Q: What does HSE06 give for La₈SSe₁₁ [Pm]?
A: The ω_max(Γ) of the simulation cell is 249.5 cm-1 and the enthalpy of mixing ΔH_mix from the Pnma end members La₂S₃ and La₂Se₃ is 2.242 meV per atom.

Q: What does PBEsol give for GaMoNbSc [P4mm] (+1% (110) biaxial strain)?
A: The wavenumber of the lowest-lying optical phonon at the Brillouin zone centre (negative if imaginary) is 115.5 cm-1.

Experiment gives unstrained PbS (Fm-3m) a highest zone-centre phonon of 65.04 cm⁻¹ (300 K, zone-centre TO phonon).
Task: estimate the r2SCAN+rVV10 result for galena (PbS) [Fm-3m] (+1.5% uniaxial strain along [110]) (remark: without LO-TO splitting).
Answer: maximum zone-center phonon frequency (no LO-TO splitting) 63 cm-1

Task: estimate the mBEEF result for PdIn2 [I4/mcm] (remark: doubtful: it includes the strain energy of another functional's geometry).
Answer: E_f -0.45 eV/atom

Task: estimate the PET-OMat-S (machine-learned potential) result for In₂Nb₃Rh₄Ta [Amm2].
Answer: aggregate shear-wave velocity V_S 1.773 km/s and elastic Debye temperature θ_D 231.0 K

Task: estimate the HSE06 result for Al₇MgY₂ [P-4m2].
Answer: calculated band-gap energy 0.00 eV

Q: What does r2SCAN give for AgHfO₅P [C2/c] (remark: without LO-TO splitting)?
A: The maximum zone-center phonon frequency (no LO-TO splitting) is 1078 cm-1.

Task: estimate the HSE12s result for Au₂BLaZn₂ [P4/mmm] (in the LaRh₂Zn₂B lattice).
Answer: calculated band-gap energy 0.00 eV

Q: What does PBEsol give for Ta2TiVN4 [P4mm]?
A: The incompressibility is 322 GPa.

Task: estimate the r2SCAN result for GeHg₂Te₄ [I-42m].
Answer: E_f -0.13 eV/atom

Task: estimate the RPA@PBEsol result for FePd₅ [P-62m] (remark: doubtful: it includes the strain energy of another functional's geometry).
Answer: E_f -0.15 eV/atom

Q: What does PET-OMat-S (machine-learned potential) give for AuCu2Sn [I-4m2]?
A: The E_f is -0.01 eV/atom.